First-principles data

B2 titanium aluminide
functional: r²SCAN
enthalpy of formation: -0.30 eV per atom
expt.: TiAl (L10 (γ), P4/mmm): formation enthalpy -0.39 eV/atom (298 K)

PtCuLa4Ba2O10 (Cmmm)
functional: r2SCAN+U
enthalpy of formation: -2.97 eV per atom

Al2AsP (P-4m2)
functional: r2SCAN+rVV10
enthalpy of formation: -0.66 eV per atom

rock-salt YSb (Fm-3m)
functional: r2SCAN+rVV10
enthalpy of formation: -1.41 eV per atom
expt.: formation enthalpy -53 kcal/mol (NaCl type)

Ni2Mn (Immm)
functional: r²SCAN
enthalpy of formation: -0.12 eV per atom

Cu2BeSiS4 (I-4)
functional: r2SCAN+rVV10
enthalpy of formation: -0.74 eV per atom

Sc3As2Se (Immm)
functional: r²SCAN
enthalpy of formation: -1.73 eV per atom

potassium hexaboride (Pm-3m)
functional: r²SCAN
enthalpy of formation: -0.08 eV per atom

ZnNi4O5 (C2/m)
functional: r2SCAN+U
enthalpy of formation: -1.30 eV per atom

Al2Cu2TeSe3 (C2)
functional: r2SCAN+rVV10
enthalpy of formation: -0.64 eV per atom

HgGa4As4S (I-4)
functional: r2SCAN+rVV10
enthalpy of formation: -0.36 eV per atom

D019 InNi3
functional: r²SCAN
enthalpy of formation: -0.06 eV per atom
expt.: formation enthalpy -46.93 kJ/mol (298.15 K, experimental value quoted from Schmid)

Cr2Ta2O11 (R-3m)
functional: r²SCAN
enthalpy of formation: -2.36 eV per atom

LaNi2Al5 (Immm)
functional: r²SCAN
enthalpy of formation: -0.64 eV per atom

S12A7 (I-4)
functional: r2SCAN0
enthalpy of formation: -3.31 eV per atom

Al17La2 (R-3m)
functional: r²SCAN
enthalpy of formation: -0.18 eV per atom

Ga2Cu2SeS3 (C2)
functional: r²SCAN
enthalpy of formation: -0.67 eV per atom

SrCsP (P4/nmm)
functional: r²SCAN
enthalpy of formation: -0.91 eV per atom

MgZrGa2 (P4/mmm)
functional: r²SCAN
enthalpy of formation: -0.49 eV per atom

Rh12Sr2Si7 (P-6)
functional: r²SCAN
enthalpy of formation: -0.88 eV per atom

RuLiO2 (Pnnm)
functional: r²SCAN
enthalpy of formation: -1.42 eV per atom

Ru4MgSc3 (Im-3m)
functional: r²SCAN
enthalpy of formation: -0.35 eV per atom

MnSmSbO (P4/nmm)
functional: r²SCAN
enthalpy of formation: -1.95 eV per atom

Mn2Sr2Sb2O (P63/mmc)
functional: r2SCAN+rVV10
enthalpy of formation: -1.36 eV per atom

rhombohedral lead metaniobate (R3m)
functional: r²SCAN
enthalpy of formation: -2.60 eV per atom

Sc12MgCo5 (Immm)
functional: r²SCAN
enthalpy of formation: -0.14 eV per atom

AuHf2 (I4/mmm)
functional: r²SCAN
enthalpy of formation: -0.46 eV per atom

Hf4MgN5 (C2/m)
functional: r²SCAN
enthalpy of formation: -1.84 eV per atom

holmium nickelate (Pnma)
functional: r²SCAN
enthalpy of formation: -2.57 eV per atom

Ba3CO3Cl4 (Pnma)
functional: r²SCAN
enthalpy of formation: -2.73 eV per atom

AuZn2BO4 (I-42m)
functional: HSE06
enthalpy of formation: -1.36 eV per atom

L11 AgPd
functional: r²SCAN
enthalpy of formation: -0.07 eV per atom